1. cooperite (PtS), -0.75% biaxial strain in the (001) plane: GFN1-xTB (tight binding) (remark: doubtful: it relaxed to a cell whose proportions differ from the given one's by over 8%; without LO-TO splitting) ω_max(Γ) 369 cm-1
2. YAlO3 in R32, #155: MACE-MPA-0+D3(BJ) (machine-learned potential) (remark: without LO-TO splitting) ω_max(Γ) 692 cm-1
3. InAuP2 in P-4m2, #115: PET-MAD-S 1.6 (machine-learned potential) (remark: doubtful: it relaxed to a cell whose proportions differ from the given one's by over 8%; without LO-TO splitting) ω_max(Γ) 329 cm-1
4. MgTiO3 in Imma, #74: CHGNet 0.3.0 (machine-learned potential) (remark: without LO-TO splitting) ω_max(Γ) 678 cm-1 [expt.: MgTiO3 (R-3): highest zone-centre phonon 714 cm⁻¹ (powder, 293 K, Raman spectroscopy)]
5. W3Re in P2/m, #10: EAM (force field) (remark: without LO-TO splitting) ω_max(Γ) 235 cm-1
6. ordered K0.5Li0.5S in P3m1, #156: SevenNet-0+D3(BJ) (machine-learned potential) (remark: without LO-TO splitting) ω_max(Γ) 501 cm-1
7. ordered Al0.75In0.25As in P-43m, #215, -1% uniaxial strain along [110]: PBE (remark: without LO-TO splitting) ω_max(Γ) 354 cm-1
8. half-Heusler TiCoSb: MACE-MPA-0 (machine-learned potential) (remark: without LO-TO splitting) ω_max(Γ) 232 cm-1 [expt.: highest zone-centre phonon 264 cm⁻¹ (half-Heusler, 300 K, Raman spectroscopy)]
9. ordered Ga0.5Al0.5P in P-4m2, #115: SevenNet-l3i5 (machine-learned potential) (remark: without LO-TO splitting) ω_max(Γ) 393 cm-1
10. anatase-type ZrO2: rigid-ion Morse (force field) (remark: without LO-TO splitting) ω_max(Γ) 885 cm-1 [expt.: ZrO2 (monoclinic, P21/c): highest zone-centre phonon 753 cm⁻¹ (powder, Raman spectroscopy)]
11. Nb3Al5 in Pmmm, #47: MACE-MPA-0 (machine-learned potential) (remark: without LO-TO splitting) ω_max(Γ) 362 cm-1
12. Ti4C3N in Pm-3m, #221, +3% uniaxial strain along [001]: r2SCAN (remark: without LO-TO splitting) ω_max(Γ) 624 cm-1